[r²SCAN] Ga3AlN4 in Amm2, +1% uniaxial strain along [010]: hole effective mass mh* harmonically averaged over directions = 0.480 m_e, strain energy = 1.015 meV/atom, uniaxial stress (tension positive) = 2.931 GPa
[GFN1-xTB (tight binding)] TiSi3C4 in No. 156: calculated minimum direct energy gap = 0.842 eV
[r²SCAN] LiMnO2 in Pmmn, +0.5% biaxial strain in the (010) plane: volume = 9.1 Å3/atom; vs expt.: unstrained LiMnO2 (Pmmn): volume = 9.26 Å³/atom (diffraction)
[GGA-PBE] Au2BiSbS4 in No. 9: calculated Eg = 1.27 eV
[PET-OMat-S (machine-learned potential)] Nb4CrN5 in No. 139 (remark: not the ground state): incompressibility = 277 GPa
[SevenNet-l3i5 (machine-learned potential)] SnSi5C6 in P3m1, -1.5% uniaxial strain along [11-20]: volume = 11.3 Å3/atom
[GGA-PBE] Cu9InSnSb in P4mm, on the lattice of Ag9InSnSb: DOS near EF (about ±0.4 eV) = 0.324 states/eV per atom
[MACE-MPA-0 (machine-learned potential)] CsLaO2 in No. 99 (remark: doubtful: it relaxed to a cell whose proportions differ from the given one's by over 8%): frequency of the lowest Γ-point optical mode (negative values denote imaginary frequencies) = 84.61 cm⁻¹